Calculated properties

According to LDA, tetragonal Rb4TlBr5 (I4, #79) has a volume of 37 Å³/atom.

At the r2SCAN level, monoclinic HgZn2S3 (Cm, #8) shows a volume of 22 Å³/atom.

According to PBEsol, KC2O2 (C2/m) has a density of 1.958 g/cm³, a mean distance to the nearest neighbour of 1.542 Å, a lattice constant a of 12.49 Å, a lattice constant b of 6.755 Å, a lattice constant c of 3.876 Å and a β of the conventional cell of 99.22 °.

At the r2SCAN level, trigonal Cs3F2Br (P-3m1, #164) (biaxial ε∥ = -4.5%, (10-10) plane) shows a static permittivity of 7.

According to r2SCAN+SOC, Ti3C2 (R-3c) has an energy of formation of -0.8 eV/atom.

At the HISS level, Cu2CdTiS2Se2 (Fmm2) shows a calculated band gap of 1.9 eV.

At the optB88-vdW level, tetragonal HfCuSi2 (P4/nmm, #129) ((001) in-plane biaxial strain of +2.4%, no out-of-plane cell relaxation) shows a calculated band gap of 0.0 eV.

According to LDA, tetragonal W5NbRh2 (P-4m2, #115) has a density of states within about 0.2 eV of the Fermi level of 1.211 states/eV per atom.

According to PBEsol, rhombohedral Ga3B4P7 (R3m, #160) has a bulk modulus of 116 GPa.

At the rVV10 level, trigonal Sn3VS7Te (P3m1, #156) (lattice parameters set to Sn3ZrS7Te values) (remark: without LO-TO splitting) shows a top optical phonon of 324 cm-1.

According to r2SCAN, tetragonal ordered Sn0.1Ge0.3Si0.6 (I-4m2, #119) (-2% [110] uniaxial strain) has a mean transverse strain of 0.557 %.

At the AM05 level, tetragonal Y3Co2Ga (P4/mmm, #123) (biaxial ε∥ = -2.25%, (001) plane) shows a density of states within about 0.2 eV of the Fermi level of 0.604 states/eV per atom, a spin polarisation near the Fermi level of 10.47 % and a largest spin moment on one atom of 0.615 μB.

At the r2SCAN+D3(BJ)-ATM+SOC level, RbKNaRhH6 (P3m1) shows an energy of formation of -0.4 eV/atom.

According to r2SCAN, tetragonal Li2CdSiTe4 (I-42m, #121) has an energy of formation of -0.6 eV/atom.

According to PBEsol, tetragonal KLiTe (P4/nmm, #129) has a volume of 29 Å³/atom. In experiments on it, the volume is 30.12 Å³/atom (diffraction).

At the HSE06 level, orthorhombic TiNb2Al9 (Fmmm, #69) shows a calculated band gap of 0.0 eV.

According to PBEsol, rhombohedral ordered Ge0.5Si0.5C (R3m, #160) (-1% [0001] uniaxial strain) has a lowest optical phonon at the zone centre (negative if imaginary) of 159.5 cm⁻¹, a mean lattice thermal conductivity at 300 K of 193.1 W/(m K), a lattice thermal conductivity across the c axis at 300 K of 223.3 W/(m K), a lattice thermal conductivity along the c axis at 300 K of 132.6 W/(m K) and a mean lattice thermal conductivity at 300 K with a single isotope of each element of 251.0 W/(m K).

According to r2SCAN, Ta3AlC2 MAX phase (pressure: 4 GPa) has a density of states within about 0.4 eV of the Fermi level of 0.161 states/eV per atom.

At the PBEsol level, tetragonal CsRbOsO4 (I-4, #82) shows a bulk modulus of 15 GPa.

According to LDA, rhombohedral ordered HgS0.75Te0.25 (R3m, #160) has a bulk modulus of 61 GPa.

According to MACE-MPA-0 (machine-learned potential), monoclinic Cs3Rb3Au4I2 (C2/m, #12) has a volume of 49 Å³/atom.

According to HSE06, rhombohedral In5NP4 (R3m, #160) (+1.5% [0001] uniaxial strain) has a calculated band gap of 0.0 eV.

According to PBEsol, orthorhombic CSi3 (Cmcm, #63) (remark: without LO-TO splitting) has a top optical phonon of 743 cm-1.

According to r2SCAN, rhombohedral PdAu2Sn4 (R-3m, #166) (+1% [0001] uniaxial strain) has a volume of 23 Å³/atom.